When Li6MgO4 in P63mc is calculated with PBE+D3(BJ), the electron band mass is 0.57 m_e. When AlBAs2 in P3m1 is calculated with PBE+D3, the cell volume per atom is 18.4 Å³ per atom. We ran r2SCAN on Cd6Se5Te in Cm and found that its orientationally averaged effective hole mass (harmonic average) is 0.290 m_e. When TiSi3O8 in C2 is calculated with PBE (remark: doubtful: it includes the strain energy of another functional's geometry), the formation energy is -2.77 eV atom⁻¹. When δ-TiH2 in Fm-3m is calculated with PBE, the N(E) within ~0.2 eV of E_F is 0.581 states/eV per atom and the average v_F is 1.902 10⁵ m/s. We ran PBE on AlVRe2 in F-43m (-1.5% uniaxial strain parallel to [001]) (remark: doubtful: it includes the strain energy of another functional's geometry) and found that its ΔE vs. the undeformed cell is 2.503 meV per atom. We ran PBEsol on Sr2TiSnO6 in P4/mmm (under 2 GPa) and found that its cell parameter a is 3.974 Å, its cell parameter along the c axis is 7.914 Å, its mass density is 5.818 g cm⁻³, its avg. NN distance r_NN is 2.115 Å, its minimum distance from Sn to its nearest neighbors is 1.987 Å and its maximum first-shell bond length around tin is 2.049 Å. We ran PBEsol on ScBiFe2O6 in R3 (magnetic moments reversed on every other (0001) plane) and found that its net magnetization is 0.00 μ_B/atom. When BaH2 in Pnma (-2.4% uniaxial strain parallel to [100]) is calculated with PBEsol, the ΔE vs. the undeformed cell is 1.020 meV per atom and the uniaxial stress (+ tensile, − compressive) is -0.619 GPa. When PbSi5N8 in R-3m (constrained to the GeSi5N8 lattice) is calculated with PET-OMat-S (machine-learned potential), the c44 is 200.2 GPa. We ran r²SCAN+D3(BJ)-ATM on wurtzite GaN in P63mc (biaxial ε_∥ = +1.5%, (0001) plane) and found that its cell volume per atom is 11.6 Å³ per atom. When unstrained GaN (P63mc) is measured, the volume is 11.52 Å³/atom (diffraction). We ran EAM (force field) on AlCu in P4/mmm (-2.25% uniaxial strain parallel to [110]) (remark: doubtful: it relaxed to a cell whose proportions differ from the given one's by over 8%) and found that its ΔE vs. the undeformed cell is 2.096 meV per atom and its uniaxial stress (+ tensile, − compressive) is -2.264 GPa.